{"formula": "orthorhombic AgSbTe2", "sg": "Cmmm, #65", "xc": "SevenNet-l3i5 (machine-learned potential)", "Voigt–Reuss–Hill shear modulus [GPa]": 11.88, "E_VRH [GPa]": 32.56, "energy relative to the Amm2 phase [meV per atom]": 31.32, "Poisson's ratio (Voigt–Reuss–Hill average)": 0.370, "longitudinal wave speed cL in a polycrystal [km s⁻¹]": 2.853, "transverse acoustic velocity vT in polycrystalline form [km s⁻¹]": 1.296, "observed": "AgSbTe2 (alloy, Fm-3m): longitudinal speed of sound = 2.758 km/s (97% dense, ultrasonic pulse-echo), transverse speed of sound = 1.629 km/s (97% dense, ultrasonic pulse-echo)"}
{"formula": "tetragonal CsBe4As3", "sg": "P4/mmm, #123", "xc": "r2SCAN", "average volume per atom [Å³/atom]": 18.9}
{"formula": "trigonal Fe2S3", "sg": "P-31c, #163", "xc": "r2SCAN", "electronic DOS in a window of about ±0.4 eV centered on the Fermi energy [states/eV per atom]": 0.520, "spin polarization around the Fermi energy [%]": -57.52, "highest spin moment of any atom [μ_B]": 1.182}
{"formula": "tetragonal WRu4", "sg": "I4/m, #87", "case": "constrained to the WAl4 lattice", "xc": "OFR2", "electronic DOS in a window of about ±0.2 eV centered on the Fermi energy [states/eV per atom]": 1.192}
{"formula": "Si2CN4", "sg": "Aea2", "case": "-1.5% biaxial strain in the (010) plane", "xc": "r2SCAN", "strain energy per atom [meV per atom]": 3.476, "mean in-plane stress (negative in compression) [GPa]": -2.843}
{"formula": "orthorhombic Ti3NbRu3Co", "sg": "Amm2, #38", "xc": "MACE-MPA-0 (machine-learned potential)", "average volume per atom [Å³/atom]": 14.6}
{"formula": "Co2NiPt2", "sg": "R3m", "case": "on the lattice of Co2NiAl2", "xc": "PBEsol", "C44 [GPa]": 25.18, "highest spin moment of any atom [μ_B]": 1.790}
{"formula": "rhombohedral CoPd5", "sg": "R32, #155", "xc": "PBEsol+SOC", "electronic DOS in a window of about ±0.2 eV centered on the Fermi energy [states/eV per atom]": 1.376, "highest spin moment of any atom [μ_B]": 2.152, "largest single-atom μ_orb (magnitude) [μ_B]": 0.122}